Formula, Symmetry, Case, Method, Remark, Result, experiment
YAlN2, "R3m, #160", -, GGA-PBEsol, -, single-crystal elastic constant C44 -3.62 GPa, -
B1 scandium monoantimonide, -, -, LDA+SOC, -, DOS near E_F (about ±0.2 eV) 0.192 states/eV per atom; mean Fermi velocity ⟨v_F⟩ 6.407 10⁵ m/s, -
Rb3Mn2NiF9, "P6_3/mmc, #194", -, PBE+U, -, largest local magnetic moment (spin contribution) 4.650 μ_B, -
Ba4Cd3Cr2As6, "Cmcm, #63", -, GGA-PBE, -, lattice parameter a 4.687 Å; b 20.50 Å; c-axis lattice parameter 17.29 Å, -
MgP2SnS6, -, "sheet, biaxial in-plane strain ε = -0.8%", r²SCAN, -, average nearest-neighbor distance ⟨d_NN⟩ 2.176 Å; geometric thickness (center to center of the outermost atoms) 3.371 Å; minimum first-shell coordination distance d_min of S 2.027 Å; longest S–X distance (X = first-shell neighbor) 2.027 Å, -
KLaHfBiO6, "F-43m, #216", -, GGA-PBE, -, DOS near E_F (about ±0.2 eV) 0.219 states/eV per atom, -
GaAlS3, "R-3c, #167", -, MACE-MPA-0 (machine-learned potential), -, bulk modulus B_0 72 GPa, -
ferroelectric LiNbO3, R3c, -, LDA, -, enthalpy of formation -2.96 eV/atom, formation enthalpy -1338 kJ/mol
cubic diamond (carbon), -, (111) plane strained biaxially by -1%, GGA-PBEsol, -, energy difference ΔE with respect to the unstrained lattice 4.739 meV per atom; average of the two in-plane principal stresses (tension taken as positive) -13.35 GPa, -
MoNi, "P4/mmm, #123", -, MACE-MPA-0 (machine-learned potential), -, enthalpy of formation 0.01 eV/atom, -
sodium orthothiostannate, "P-42_1c, #114", under uniaxial strain of -1% in the [110] direction, GGA-PBE, -, lattice parameter a 7.905 Å; c-axis lattice parameter 7.013 Å; ρ 2.568 g cm⁻³; average nearest-neighbor distance ⟨d_NN⟩ 2.600 Å; minimum first-shell coordination distance d_min of S 2.428 Å; longest S–X distance (X = first-shell neighbor) 2.428 Å, "unstrained Na4SnS4 (tetragonal, P-421c): a = 7.837, c = 6.95 Å (X-ray diffraction), density 2.64 g/cm³"
In5P2As2Sb, "Imm2, #44", -, GGA-PBE, -, mean atomic volume 29.5 Å³ per atom, -
alpha-quartz-type carbon dioxide, -, -, SevenNet-0+D3(BJ) (machine-learned potential), -, mean atomic volume 7.2 Å³ per atom, "CO2 (Pa-3): volume 14.82 Å³/atom (150 K, diffraction)"
CaMgO2, Fd-3m, -, revPBE+D3(BJ), doubtful: it includes the strain energy of another functional's geometry, E − E(P4/mmm ordering) -72.17 meV per atom, -
W6Ag, "Fmmm, #69", (100) plane strained biaxially by -1.6%, PET-OMAD-S (machine-learned potential), -, mean atomic volume 15.6 Å³ per atom, -
ScInN2, "R-3m, #166", (0001) plane strained biaxially by -2.4%, GGA-PBE, -, computed direct band gap 2.648 eV, -